{"formula": "Sr-Ru-Ir-Ga compound SrRuIr₂Ga₄", "sg": "R3̄m, no. 166", "case": "Ca dopant on a Sr site, 1 of 4 replaced", "xc": "r2SCAN", "lattice constant a [Å]": 4.207, "lattice constant c [Å]": 27.34, "mean distance from the doped site to its 6 nearest neighbours [Å]": 3.151, "change in volume per atom [%]": -1.212}
{"formula": "At2 H4 Mg1 O2", "sg": "C2/m, no. 12", "case": "neutral vacancy on the O sublattice, 36 atoms per supercell, pure elements as reference", "xc": "HSE06", "defect formation energy [eV]": 3.7}
{"formula": "sodium mercury phosphide (Na₄HgP₂)", "sg": "R3̄m, no. 166", "xc": "revTPSS", "computed band gap [eV]": 1.1}
{"formula": "magnesium zinc oxide (MgZn₂O₃)", "sg": "P3̄m1, no. 164", "case": "(101̄0)-oriented surface, 10.4 Å thin film", "xc": "r2SCAN", "surface energy [J/m²]": 2.6}
{"formula": "Bi2 S2 Se1", "sg": "Immm, no. 71", "case": "(010)-oriented surface, 5.5 Å thin film", "xc": "HSE06", "computed band gap [eV]": 1.9}
{"formula": "Co-Pd compound Co₄Pd", "sg": "R3̄m, no. 166", "case": "(101̄1)-oriented surface, 6.6 Å thin film", "xc": "r2SCAN", "work function [eV]": 4.6}
{"formula": "Hf-Ni-Al compound Hf₄NiAl", "sg": "I422, no. 97", "case": "neutral Al on the Ni site, 24 atoms per supercell", "xc": "TASK", "density of states within about 0.4 eV of the Fermi level [states/eV per atom]": 0.934}
{"formula": "Ta2PdS6", "sg": "C2/m", "case": "Ge substituting for S (site 3 of 3), 1 in 18", "xc": "HSE06+D3(BJ)", "density of states within about 0.4 eV of the Fermi level [states/eV per atom]": 0.188}
{"formula": "9R-BaGeO3", "sg": "R-3m", "xc": "LDA", "volume [Å³ per atom]": 13}
{"formula": "Sb5 Sc1 Se3 Te6", "sg": "Cm, no. 8", "case": "2D form, number of layers: 2", "xc": "HSE06+D3", "remark": "doubtful", "electron affinity [eV]": 4.5}
{"formula": "Nb-Sn compound NbSn₂", "sg": "I4/mcm, no. 140", "case": "(101)-oriented surface, 8.6 Å thin film", "xc": "HSE06", "remark": "doubtful: it includes the strain energy of another functional's geometry", "surface energy [J/m²]": 1.1}
{"formula": "cesium cobalt hydride (Cs₃CoH₆)", "sg": "Fm3̄m, no. 225", "case": "neutral vacancy on the Cs sublattice (6-fold site), 30 atoms per supercell", "xc": "r2SCAN", "computed widest gap near the Fermi level [eV]": 1.975, "computed gap between filled and empty levels [eV]": 0.000}
{"formula": "lanthanum palladium platinum silicide (La₄Pd₃PtSi₄)", "sg": "C2, no. 5", "xc": "r2SCAN", "density [g/cm³]": 7.319, "mean distance to the nearest neighbour [Å]": 2.699, "lattice constant a [Å]": 6.046, "lattice constant b [Å]": 14.68, "lattice constant c [Å]": 6.044, "β of the conventional cell [°]": 90.45}
{"formula": "AgInSe2", "sg": "R3m", "case": "(11-20) surface, 8.6 Å film", "xc": "HSE03", "remark": "doubtful: this k-mesh is coarse for a metal", "ionization potential [eV]": 5.9}
{"formula": "zirconium oxide (Zr₂O)", "case": "(010)-oriented film, thickness ≈ 8 Å, Sn substituted for the outermost Zr", "xc": "PBEsol+U", "density of states within about 0.2 eV of the Fermi level [states/eV per atom]": 0.494}
{"formula": "platinum dialuminide (PtAl₂)", "case": "(311)-oriented film, thickness ≈ 7 Å, In substituted for the outermost Al", "xc": "SOGGA", "density of states within about 0.2 eV of the Fermi level [states/eV per atom]": 0.517}
{"formula": "La-Au-Ga-Sn compound LaAu₂GaSn", "sg": "P4/nmm, no. 129", "xc": "HISS+SOC", "density of states within about 0.2 eV of the Fermi level [states/eV per atom]": 0.280}
{"formula": "WIr3Co2", "sg": "C2/m", "xc": "PBEsol", "lowest optical phonon at the zone centre (negative if imaginary) [cm⁻¹]": 86.24}
{"formula": "Sr-Au-In compound Sr₂AuIn₇", "sg": "Cmm2, no. 35", "xc": "PBEsol", "lattice constant a [Å]": 6.581, "lattice constant b [Å]": 6.585, "lattice constant c [Å]": 12.42}
{"formula": "Hf-Nb-Co compound Hf₃NbCo₂", "sg": "P4/mmm, no. 123", "xc": "PBEsol", "lattice constant a [Å]": 3.162, "lattice constant c [Å]": 9.862, "density [g/cm³]": 12.57, "mean distance to the nearest neighbour [Å]": 2.738, "mean distance from Hf to its 14 nearest neighbours [Å]": 2.961}
{"formula": "Ca-Rh-Cu compound CaRhCu₄", "sg": "F4̄3m, no. 216", "case": "Ag dopant on a Cu site, 1 of 16 replaced", "xc": "optPBE-vdW", "density of states within about 0.4 eV of the Fermi level [states/eV per atom]": 0.436}
{"formula": "Fe7Co", "sg": "I4/mmm", "xc": "r2SCAN", "density of states within about 0.2 eV of the Fermi level [states/eV per atom]": 0.582, "spin polarisation near the Fermi level [%]": -57.14, "largest spin moment on one atom [μB]": 2.807}
{"formula": "Br1 I1 O2 Y2", "sg": "P4mm, no. 99", "xc": "rVV10", "elastic constant C33 [GPa]": 32.21, "elastic constant C44 [GPa]": 13.27, "Poisson's ratio (Hill average)": 0.237}
{"formula": "O4 Sb1 Sc1", "sg": "P2₁/c, no. 14", "case": "(001)-oriented surface, 13.2 Å thin film", "xc": "r2SCAN+D3(BJ)", "ionization potential [eV]": 7.1}
{"formula": "rock-salt PbTe", "sg": "Fm-3m", "xc": "r2SCAN", "lattice constant a [Å]": 6.534, "expt.": "a = 6.462 Å (rock salt, 300 K, synchrotron powder XRD)"}
{"formula": "La3Sn4Bi", "sg": "I4/mcm", "case": "Pb substituting for Sn, 1 in 16", "xc": "r2SCAN+SOC", "remark": "doubtful: it includes the strain energy of another functional's geometry", "substitution energy [eV]": 0.1}
{"formula": "Bi1 Cs1 S1 Te1", "sg": "R3m, no. 160", "case": "neutral vacancy on the S sublattice, 28 atoms per supercell, pure elements as reference", "xc": "PBEsol", "defect formation energy [eV]": 2.3}
{"formula": "Mo3 S2 Se4", "case": "2D form", "xc": "HISS", "computed widest gap near the Fermi level [eV]": 2.095, "computed gap between filled and empty levels [eV]": 2.095}
{"formula": "scandium chromium oxide (ScCrO₄)", "sg": "I4₁/amd, no. 141", "xc": "HSE12", "density of states within about 0.4 eV of the Fermi level [states/eV per atom]": 0.000, "largest spin moment on one atom [μB]": 0.860}
{"formula": "Cu2 Si1 Te3", "sg": "Cc, no. 9", "case": "(010)-oriented surface, 6.2 Å thin film", "xc": "HSE06", "remark": "doubtful", "work function [eV]": 5.4}
{"formula": "mercury zinc oxide (HgZn₂O₃)", "sg": "Fdd2, no. 43", "xc": "PBEsol", "volume [Å³ per atom]": 13}
{"formula": "lanthanum rhodium cobalt boride (La₂Rh₃Co₂B₄)", "sg": "Fmmm, no. 69", "case": "neutral vacancy on the La sublattice, 33 atoms per supercell, pure elements as reference", "xc": "vdW-DF-cx", "remark": "doubtful: it includes the strain energy of another functional's geometry", "defect formation energy [eV]": 3.5}